First-principles data

According to r²SCAN, CsCl-type CoSi in Pm-3m (+6.75% shear strain between [001] and [110]) has a mean density of states in a window of roughly ±0.2 eV centred on EF of 0.542 states/eV per atom, a mean Fermi velocity ⟨vF⟩ of 2.404 10⁵ m/s, an electron spin polarization in an energy window around EF of -66.99 %, a largest atomic spin magnetic moment of 0.955 Bohr magnetons, an energy relative to the unstrained structure of 15.71 meV atom⁻¹ and a shearing stress of 7.072 GPa.

According to LDA, AlB2-type chromium diboride has a mean density of states in a window of roughly ±0.2 eV centred on EF of 0.859 states/eV per atom, a mean Fermi velocity ⟨vF⟩ of 2.626 10⁵ m/s, an electron spin polarization in an energy window around EF of 48.93 % and a largest atomic spin magnetic moment of 0.759 Bohr magnetons. Experiment gives it an ordered moment of 0.5 μB (hexagonal C32 (AlB2-type), single crystal, for Cr, neutron scattering).

According to rSCAN, niobium disilicide in Cmcm has a mean density of states in a window of roughly ±0.2 eV centred on EF of 0.376 states/eV per atom.

According to HISS+SOC, IrCuAl6 in P4/mmm has a mean density of states in a window of roughly ±0.2 eV centred on EF of 0.295 states/eV per atom.

According to HSE, Ba2Mg3In in R-3m has a mean density of states in a window of roughly ±0.2 eV centred on EF of 0.736 states/eV per atom, a polycrystalline shear modulus in the Voigt-Reuss-Hill approximation of 15.75 GPa, an isotropic Young's modulus in the Voigt–Reuss–Hill (VRH) scheme of 39.09 GPa, a second-order elastic constant C11 of 46.78 GPa, a second-order elastic constant C12 of 16.83 GPa and a second-order elastic constant C13 of 13.25 GPa.

According to r²SCAN, Ir2RhAl3 in Cmmm (remark: doubtful: the average over energy may be far from the value at the Fermi level itself, and can even change the other way) has a mean density of states in a window of roughly ±0.2 eV centred on EF of 0.292 states/eV per atom.

At the r²SCAN level, anti-ThCr2Si2-type Er2BiO2 shows a mean density of states in a window of roughly ±0.2 eV centred on EF of 2.020 states/eV per atom, an electron spin polarization in an energy window around EF of -94.58 % and a largest atomic spin magnetic moment of 2.782 Bohr magnetons.

According to BLYP, In2Ga2NSb3 in Cm (external pressure of 3 GPa) has a mean density of states in a window of roughly ±0.2 eV centred on EF of 0.119 states/eV per atom.